Computed values

compound & symmetry & system & functional & remark & result & experimental value \\
\hline
SO2 & P21, no. 4 & under an applied pressure of 3 GPa & r²SCAN+D3(BJ) & - & volume 14.8 A^3/atom & SO2 (Aea2) at ambient pressure: volume 18.45 Å³/atom (143 K, diffraction) \\
MnP-type NiGe & - & - & PBEsol & - & min. optical phonon freq. at Γ (imag. as negative) 105.4 cm⁻¹ & - \\
ZrAgCu4 & F-43m, no. 216 & - & r²SCAN-L & - & near-Fermi-level density of states (DOS, window half-width ≈ 0.2 eV) 0.547 states/eV per atom & - \\
IrCu8 & I4/mmm, no. 139 & +0.75% uniaxial strain parallel to [110] & HSE06 & - & near-Fermi-level density of states (DOS, window half-width ≈ 0.2 eV) 0.286 states/eV per atom; strain-induced change in total energy 0.166 meV atom⁻¹; σ (uniaxial, tension positive) 0.504 GPa & - \\
Ca4La2AlInO2 & I4/mmm & - & PBEsol & - & near-Fermi-level density of states (DOS, window half-width ≈ 0.2 eV) 0.263 states/eV per atom & - \\
TiRu2PtAl2 & Cmmm & - & r2SCAN & - & heat of formation -0.96 eV per atom & - \\
Cd5ZnTe4Se2 & Cm, no. 8 & - & PET-OMat-S (machine-learned potential) & - & heat of formation -0.51 eV per atom & - \\
InS & R3m & -1.2% biaxial strain in the (0001) plane & rev-vdW-DF2 & - & strain-induced change in total energy 2.327 meV atom⁻¹; average of the two in-plane principal stresses (tension taken as positive) -1.106 GPa & - \\
Cd2Mg3S2Te3 & R3m, no. 160 & -1% biaxial strain parallel to (0001) & rSCAN & - & volume 29.6 A^3/atom & - \\
MgNbZn2 & Fm-3m & - & TPSS & - & near-Fermi-level density of states (DOS, window half-width ≈ 0.2 eV) 0.963 states/eV per atom; average band velocity magnitude at E_F 2.872 10⁵ m/s & - \\
ZrNb2ReS8 & P3m1, no. 156 & - & r²SCAN+D3(BJ) & - & near-Fermi-level density of states (DOS, window half-width ≈ 0.4 eV) 0.432 states/eV per atom; spin polarization P close to the Fermi level -19.55 %; maximum atom-resolved spin moment 0.482 Bohr magnetons & - \\
α-Sc & - & - & HSE06 & - & near-Fermi-level density of states (DOS, window half-width ≈ 0.4 eV) 1.316 states/eV per atom & - \\
SrMg4Sc & F-43m & - & BEEF-vdW & - & heat of formation 0.00 eV per atom & - \\
SiO2 & C2/m, no. 12 & - & SevenNet-0 (machine-learned potential) & - & volume 8.5 A^3/atom & SiO2 (P3221): volume 12.56 Å³/atom (diffraction) \\
CsScTe2 & R-3m, no. 166 & - & rSCAN & doubtful: it includes the strain energy of another functional's geometry & heat of formation -1.45 eV per atom & - \\
HfCu3Se3S & R3m, no. 160 & - & AM05 & - & volume 22.0 A^3/atom & - \\
CaSnSb2O8 & Cmmm, no. 65 & - & PBEsol & doubtful: it relaxed to a cell whose proportions differ from the given one's by over 8% & reciprocal of the direction-averaged inverse hole effective mass 1.616 m_0; arithmetic mean of the Voigt and Reuss shear moduli 77.10 GPa; Hill Young's modulus E_H 199.5 GPa; Voigt-Reuss-Hill Poisson ratio ν_VRH 0.294; polycrystalline longitudinal sound velocity 6.714 km s⁻¹ & - \\
AlFeB2O6 & R-3 & - & PBEsol+U & not the ground state; doubtful & electron effective mass m* 6.51 m_0 & - \\
CaRuAs & P-6m2, no. 187 & - & SevenNet-l3i5 (machine-learned potential) & - & arithmetic mean of the Voigt and Reuss shear moduli 13.68 GPa; Hill Young's modulus E_H 38.46 GPa; C11 172.5 GPa; C12 150.5 GPa; C13 49.56 GPa; C33 38.82 GPa & - \\
ZnTe & P63mc & - & PBEsol+D3 & - & heat of formation -0.18 eV per atom & ZnTe (zincblende, F-43m): formation enthalpy -120.5 kJ/mol (298 K) \\
TaRh & P4/mmm, no. 123 & - & PET-MAD-S 1.6 (machine-learned potential) & - & arithmetic mean of the Voigt and Reuss shear moduli 62.91 GPa; Hill Young's modulus E_H 171.9 GPa; C11 359.0 GPa; C12 129.0 GPa; C13 153.7 GPa; C33 339.9 GPa & - \\
Ga2Al4N5P & P3m1, no. 156 & - & PET-OMat-S (machine-learned potential) & - & C44 82.36 GPa; Voigt-Reuss-Hill Poisson ratio ν_VRH 0.257; hardness (Vickers, empirical estimate) 13.20 GPa; polycrystalline longitudinal sound velocity 8.254 km s⁻¹; transverse sound velocity v_t of the polycrystalline aggregate 4.718 km s⁻¹; Debye temperature from elastic constants 676.5 K & - \\
Ba4ZnCd & Cmmm, no. 65 & -3% biaxial strain parallel to (001) & PBEsol & without LO-TO splitting & highest-frequency Γ mode without LO–TO splitting 110 cm⁻¹ & - \\
Ti6BSb2 & P-62m, no. 189 & - & rev-vdW-DF2 & - & heat of formation -0.55 eV per atom & - \\
TlGaAlP3 & P3m1, no. 156 & - & MACE-MPA-0 (machine-learned potential) & - & heat of formation -0.25 eV per atom & - \\
In3Ga3P5Bi & Cm & - & HSE06 & - & volume 24.7 A^3/atom & - \\
MnPt8 & I4/mmm, no. 139 & - & PBEsol & - & C13 227.6 GPa; C33 344.8 GPa; C44 109.7 GPa; maximum atom-resolved spin moment 3.638 Bohr magnetons; Voigt-Reuss-Hill Poisson ratio ν_VRH 0.354; polycrystalline longitudinal sound velocity 4.365 km s⁻¹ & - \\
In2CS & I-42d, no. 122 & - & PET-OMat-S+D3(BJ) (machine-learned potential) & - & arithmetic mean of the Voigt and Reuss shear moduli 37.18 GPa; Hill Young's modulus E_H 96.47 GPa; C11 113.1 GPa; C12 63.12 GPa; C13 63.06 GPa; C33 109.4 GPa & - \\
Cs4RbCuO2Te & P4/mmm & - & r2SCAN & doubtful & static dielectric constant 9.7 & - \\
Au2CdSiS4 & Pmn21, no. 31 & - & PBEsol & without LO-TO splitting & highest-frequency Γ mode without LO–TO splitting 505 cm⁻¹ & - \\
Cs4KCuO2Se & P4/mmm, no. 123 & - & PBEsol & - & C33 50.61 GPa; C44 5.00 GPa; Voigt-Reuss-Hill Poisson ratio ν_VRH 0.337; polycrystalline longitudinal sound velocity 2.820 km s⁻¹; transverse sound velocity v_t of the polycrystalline aggregate 1.397 km s⁻¹; Debye temperature from elastic constants 145.2 K & - \\
LuTi2Ga4 & I4/mmm, no. 139 & - & HSE06 & without LO-TO splitting & highest-frequency Γ mode without LO–TO splitting 303 cm⁻¹ & - \\